1. Zr3TiN2 (space group Amm2): GGA-PBE theoretical electronic band gap 0.00 eV
2. W3MoSe8 (space group P-6m2), -2% biaxial strain in the (0001) plane: GFN1-xTB (tight binding) (remark: doubtful) hole effective mass (harmonic mean over directions) 0.996 mₑ
3. ordered Hf0.8Ti0.2C (space group R-3m): SevenNet-l3i5 (machine-learned potential) atomic volume 12.1 Å^3/atom
4. half-Heusler NiErSb (space group F-43m): r2SCAN meta-GGA net spin moment 1.00 Bohr magnetons per atom
5. GaPtOsMn (space group R3m), uniaxial strain ε = +3% along [0001]: PET-OMat-S (machine-learned potential) strain-induced change in total energy 9.903 meV atom⁻¹, uniaxial tensile stress (negative in compression) 7.049 GPa
6. ordered In0.25Al0.75As (space group Amm2), (010) plane strained biaxially by -1.5%, remaining dimensions unchanged: GGA-PBEsol strain-induced change in total energy 5.688 meV atom⁻¹, half-trace of the in-plane stress tensor (compression negative) -2.571 GPa
7. Al2B4N3P3 (space group Cm): DFT-LDA N(E) within ~0.4 eV of E_F 0.089 states/eV per atom
8. AlInCs2Cl6 (space group Fm-3m): GGA-PBEsol Hill-averaged shear modulus G_H 8.86 GPa, E_Hill 23.58 GPa, C11 47.47 GPa, C12 11.08 GPa, C44 5.22 GPa
9. LaNdS6, freestanding sheet: HSE06 hybrid DFT (remark: doubtful: this k-mesh is coarse for a metal) workfunction 6.02 eV
10. HfZr2N3 (space group P2/m): PBE+rVV10L N(E) within ~0.4 eV of E_F 0.310 states/eV per atom
11. AlNiLa2O6 (space group C2/m): GGA-PBE (remark: doubtful: the gap is so narrow that the bands may be inverted) electron band mass 1.41 mₑ
12. Ru3Al4 (space group Cm): GGA-PBEsol N(E) within ~0.2 eV of E_F 0.558 states/eV per atom
13. ZnHg6S7 (space group I-4m2): MACE-MPA-0 (machine-learned potential) (remark: without LO-TO splitting) highest Γ-point phonon frequency 254 cm-1
14. La2TeO6 (space group R-3): GGA-PBE (remark: without LO-TO splitting) highest Γ-point phonon frequency 662 cm-1
15. PbTiBa2O6 (space group P4/mmm): vdW-DF-cx enthalpy of formation -2.66 eV/atom
16. GaAl3Sb2As2 (space group Cmm2), ε_biax = +3.6% in the (001) plane: GGA-PBE (remark: doubtful: the gap is so narrow that the bands may be inverted) hole effective mass (harmonic mean over directions) 0.093 mₑ
17. ordered Mg0.5Zn0.5O (space group P3m1), uniaxial strain ε = -1% along [0001]: GGA-PBE static relative permittivity 7.8
18. Al2InN3 (space group P-3m1): GGA-PBEsol enthalpy of formation -0.72 eV/atom
19. SnNbC2 (space group P-4m2): MACE-MPA-0 (machine-learned potential) enthalpy of formation 0.47 eV/atom
20. HfNF (space group P-1), ε_biax = -1% in the (001) plane: GGA-PBE theoretical electronic band gap 2.96 eV
21. ordered Bi2S0.5Se2.5, freestanding sheet: GGA-PBEsol theoretical minimum direct band gap 1.187 eV
22. TiPdNi2Ge4 (space group Pm): MACE-MPA-0 (machine-learned potential) compression modulus 113 GPa
23. Ti2CaSr2O7 (space group I4mm): PET-MAD-S 1.6 (machine-learned potential) atomic volume 12.6 Å^3/atom
24. Sn8Ni3Co (space group P4/mmm): SevenNet-l3i5 (machine-learned potential) atomic volume 20.8 Å^3/atom
25. L12 PdCu3 (space group Pm-3m): LDA+SOC (remark: doubtful) density of states at the Fermi energy 0.410 states/eV per atom, mean magnitude of the group velocity on the Fermi surface 6.619 10⁵ m/s
26. ordered Sn0.2Si0.8C (space group Imm2), ε_biax = +1% in the (001) plane: GGA-PBEsol (remark: without LO-TO splitting) highest Γ-point phonon frequency 847 cm-1
27. VHI (space group P6_3/mmc): GGA-PBEsol N(E) within ~0.2 eV of E_F 1.244 states/eV per atom, spin polarisation near the Fermi level 100 %, largest on-site spin moment 2.767 Bohr magnetons
28. SiMo (space group Pm-3m): PET-OMat-S (machine-learned potential) enthalpy of formation -0.10 eV/atom
29. TaWSSe3 (space group P3m1), +0.75% biaxial strain in the (0001) plane: DFT-LDA theoretical electronic band gap 0.00 eV
30. Mn2BiCl (space group P3m1): r2SCANh theoretical electronic band gap 0.48 eV
31. Ti2BiKO6 (space group P4/mmm), external pressure of 2.5 GPa: GGA-PBEsol (remark: doubtful) electron band mass 0.68 mₑ
32. macedonite (lead titanium oxide): GGA-PBEsol (remark: without LO-TO splitting) highest Γ-point phonon frequency 653 cm-1; vs experiment: highest zone-centre phonon 626.8 cm⁻¹ (tetragonal perovskite, ceramic, 300 K, unpolarised Raman)